Simulation summary

ZnPt2ScLa (space group I-4m2); r2SCAN; unit-cell edge length a: 4.092 Å; unit-cell parameter c: 12.44 Å; volumetric mass density: 10.19 g/cm3; mean NN distance: 2.786 Å; shortest Zn–X distance (X in the first shell): 2.682 Å; longest center-to-vertex distance in the Zn coordination polyhedron: 2.894 Å
SnCs2BrCl3I2 (space group Fmm2), ε_biax = +3% in the (100) plane, all other strains zero; PBEsol (remark: without LO-TO splitting); highest Γ-point phonon frequency: 270 cm-1
PtTiSi (space group F-43m); TPSS; enthalpy of formation: -0.87 eV atom⁻¹
Nb2Ni (space group I4/mcm), +2.4% biaxial strain in the (100) plane, other dimensions held; MACE-MPA-0 (machine-learned potential); minimum optical phonon frequency ω_min at the Γ point (imaginary modes negative): 89.02 cm-1
8H-SiC, -1.5% strain applied along the [0001] axis; HSE06; calculated bandgap energy: 2.60 eV; vs experimental value: unstrained SiC (8H, P63mc): band gap 2.86 eV (indirect, exciton gap)
Si5C (space group P-6m2), -3% uniaxial strain along [1-100]; MVS; DOS within ~0.4 eV of EF: 0.095 states/eV per atom
CaSb2 (space group P21/m); LDA; DOS within ~0.2 eV of EF: 0.277 states/eV per atom
MoVW2 (space group Fm-3m); r2SCAN; volumetric mass density: 14.13 g/cm3; mean NN distance: 2.698 Å; unit-cell edge length a: 6.230 Å; average nearest-neighbor distance at the 8-coordinate W site: 2.698 Å
NbTaK2O6 (space group Imm2), -2% biaxial strain parallel to (010); r2SCAN; unit-cell edge length a: 5.562 Å; lattice constant b: 8.030 Å; unit-cell parameter c: 5.574 Å; volumetric mass density: 5.977 g/cm3; out-of-plane strain normal to (010): 0.880 %
Zn2CdSeTe2 (space group P2), +2.4% strain applied along the [010] axis; HSE06; longest center-to-vertex distance in the Te coordination polyhedron: 2.858 Å; strain averaged over the two transverse directions: -0.793 %
GaB4N3P2 (space group Imm2); PBEsol; V/N: 9.2 Å³ per atom
AgCaCl3 (space group P-31m); GW (G0W0@r2SCAN); calculated minimum vertical band gap: 5.502 eV
AlRh3Ca2 (space group R-3m); r2SCAN; phonon-limited in-plane resistivity ρab at 300 K: 29.75 μΩ-cm; phonon-limited resistivity along the c axis at 300 K: 20.90 μΩ-cm; dimensionless electron–phonon coupling λel-ph: 0.360; electronic mean free path ℓ at 300 K: 7.426 nm
Ti6O (space group Cmmm); WC; DOS within ~0.2 eV of EF: 0.793 states/eV per atom
TlNaS (space group P4/nmm); DD-PBE0; calculated minimum vertical band gap: 1.972 eV
In5As3S3 (space group Pmm2); r2SCAN+D4; average electron effective mass: 0.10 m0
Si5Ge3 (space group P1); GFN1-xTB (tight binding); V/N: 21.0 Å³ per atom
c-BAs, -1% biaxial strain parallel to (110); GFN1-xTB (tight binding); V/N: 12.8 Å³ per atom; vs experimental value: unstrained BAs (F-43m): volume 13.63 Å³/atom (diffraction)
MoNbS3Se (space group P3m1), +1.5% strain applied along the [11-20] axis; r2SCAN+rVV10; V/N: 19.6 Å³ per atom
AlYN2 (space group P3m1); vdW-DF2; V/N: 15.3 Å³ per atom
ZnTi2N (space group Cmcm); HSE06; calculated bandgap energy: 0.00 eV
W4Nb2Ta2BC3 (space group Cm); r2SCAN+D3(BJ)-ATM; DOS within ~0.4 eV of EF: 0.361 states/eV per atom; energy relative to the composition-weighted average of TaNbW2C2 and TaNbW2B2 in their Pm forms: -29.26 meV atom⁻¹
PbZnF6 (space group R-3), +3% axial strain along [1-100] at fixed cross-section; HSE06; minimum optical phonon frequency ω_min at the Γ point (imaginary modes negative): 77.21 cm-1
AuNi (space group P4/nmm), at 4 gigapascals; r2SCAN; minimum optical phonon frequency ω_min at the Γ point (imaginary modes negative): 76.81 cm-1
AlLuIn2S6 (space group R3); r2SCAN+SOC; calculated bandgap energy: 2.04 eV
PtGe2 (space group Fm-3m); r2SCAN (remark: without LO-TO splitting); highest Γ-point phonon frequency: 169 cm-1
RhEuSi (space group P4/nmm); r2SCAN (remark: without LO-TO splitting); highest Γ-point phonon frequency: 343 cm-1
kesterite-type ZnCu2GeTe4, ε_biax = +1% in the (110) plane, all other strains zero; HISS; calculated minimum vertical band gap: 1.219 eV; strain energy: 2.144 meV atom⁻¹; mean biaxial stress (tension positive): 1.243 GPa
AuK5O2Te (space group P4/mmm); HSEsol; calculated bandgap energy: 2.45 eV
CuCo (space group Pm-3m); r2SCAN; V/N: 11.1 Å³ per atom
Sr2Y2AgAuSe2Te4 (space group Amm2); vdW-DF3-opt1; enthalpy of formation: -1.36 eV atom⁻¹
NbPO5 (space group P4/nmm), +0.8% biaxial strain parallel to (100); rev-vdW-DF2; calculated minimum vertical band gap: 3.599 eV